mBEEF run on Pd5Sn (C2) finished: D(E) averaged from about 0.2 eV below to about 0.2 eV above EF = 0.601 states/eV per atom
LDA (VWN) run on hexagonal GeMn3, under uniaxial strain of -0.75% in the [0001] direction finished: D(E) averaged from about 0.2 eV below to about 0.2 eV above EF = 1.587 states/eV per atom, spin polarization near the Fermi level = -21.16 %, largest single-site spin moment (m_max) = 2.153 μ_B; vs measured: unstrained GeMn3 (hexagonal, breathing kagome, P63/mmc): ordered moment = 2.2 μB (for Mn, 10 K, polarized neutron diffraction)
WC run on Cu2LaSc (P4/mmm), constrained to the LaScZn2 lattice finished: D(E) averaged from about 0.2 eV below to about 0.2 eV above EF = 1.007 states/eV per atom, average Fermi velocity = 3.422 10⁵ m/s, isotropically averaged Drude plasma energy = 4.396 eV, intraband plasma frequency ωp (E ∥ ab) = 4.731 eV, c-axis unscreened plasma energy = 3.634 eV, directionally averaged resistivity–mean free path product = 11.19 10⁻¹⁶ Ω m²
TPSS run on AuCuLaPd (Pmmm) finished: D(E) averaged from about 0.2 eV below to about 0.2 eV above EF = 0.643 states/eV per atom, average Fermi velocity = 3.980 10⁵ m/s
HSE06 hybrid DFT run on Hf2NNb (Cmmm) finished: D(E) averaged from about 0.2 eV below to about 0.2 eV above EF = 0.366 states/eV per atom, average Fermi velocity = 4.807 10⁵ m/s
DFT (PBEsol) run on HfMg2Pt3 (P4/mmm) finished: D(E) averaged from about 0.2 eV below to about 0.2 eV above EF = 0.370 states/eV per atom, isotropically averaged Drude plasma energy = 5.592 eV, intraband plasma frequency ωp (E ∥ ab) = 6.448 eV, c-axis unscreened plasma energy = 3.266 eV, directionally averaged resistivity–mean free path product = 12.48 10⁻¹⁶ Ω m², in-plane ρ0 × λ (⊥ c) = 9.413 10⁻¹⁶ Ω m²
r2SCAN+rVV10 run on Ru3Rh (Pmm2) finished: D(E) averaged from about 0.2 eV below to about 0.2 eV above EF = 0.847 states/eV per atom, average Fermi velocity = 5.318 10⁵ m/s, isotropically averaged Drude plasma energy = 7.597 eV, directionally averaged resistivity–mean free path product = 5.339 10⁻¹⁶ Ω m²
r2SCAN meta-GGA run on AlGaLiZn2 (I-4m2) finished: D(E) averaged from about 0.2 eV below to about 0.2 eV above EF = 0.363 states/eV per atom
r2SCAN meta-GGA run on AlPtTa (I4mm) finished: D(E) averaged from about 0.2 eV below to about 0.2 eV above EF = 0.298 states/eV per atom, average Fermi velocity = 4.504 10⁵ m/s, isotropically averaged Drude plasma energy = 3.680 eV, intraband plasma frequency ωp (E ∥ ab) = 3.723 eV, c-axis unscreened plasma energy = 3.592 eV, directionally averaged resistivity–mean free path product = 20.33 10⁻¹⁶ Ω m²
optPBE-vdW run on MgPd2Pt (P4/mmm) finished: D(E) averaged from about 0.2 eV below to about 0.2 eV above EF = 1.014 states/eV per atom, average Fermi velocity = 3.611 10⁵ m/s, G_Hill = 48.51 GPa, Hill-averaged Young's modulus = 130.8 GPa, elastic constant C11 = 180.9 GPa, elastic constant C12 = 119.2 GPa
vdW-DF-cx+SOC run on Fe7Mn (Fm-3m), constrained to the MnNi7 lattice (remark: doubtful) finished: D(E) averaged from about 0.2 eV below to about 0.2 eV above EF = 1.191 states/eV per atom, largest single-site spin moment (m_max) = 2.518 μ_B, magnitude of the largest atomic orbital magnetic moment = 0.059 μ_B
HSE06 hybrid DFT run on AlGaIn2Se4 (C2), constrained to the In2AlGaS4 lattice finished: D(E) averaged from about 0.2 eV below to about 0.2 eV above EF = 0.027 states/eV per atom
DFT (PBEsol) run on AlCu (Cm) finished: D(E) averaged from about 0.2 eV below to about 0.2 eV above EF = 0.216 states/eV per atom, isotropically averaged Drude plasma energy = 5.472 eV, directionally averaged resistivity–mean free path product = 14.91 10⁻¹⁶ Ω m²
r2SCAN meta-GGA run on Mg2AgZn2Hg (C2/m), +2.25% biaxial strain in the (001) plane, other dimensions held finished: D(E) averaged from about 0.2 eV below to about 0.2 eV above EF = 0.266 states/eV per atom, mean in-plane stress σ∥ (positive = tensile) = 3.664 GPa
HSE06 hybrid DFT run on PtRh3 (I4/mmm) finished: D(E) averaged from about 0.2 eV below to about 0.2 eV above EF = 1.005 states/eV per atom, average Fermi velocity = 5.401 10⁵ m/s
HSE06 hybrid DFT run on AsGa2N (P3m1), -1% equibiaxial strain in (0001) finished: D(E) averaged from about 0.2 eV below to about 0.2 eV above EF = 0.095 states/eV per atom, E_strained − E_unstrained = 2.251 meV atom⁻¹, mean in-plane stress σ∥ (positive = tensile) = -2.172 GPa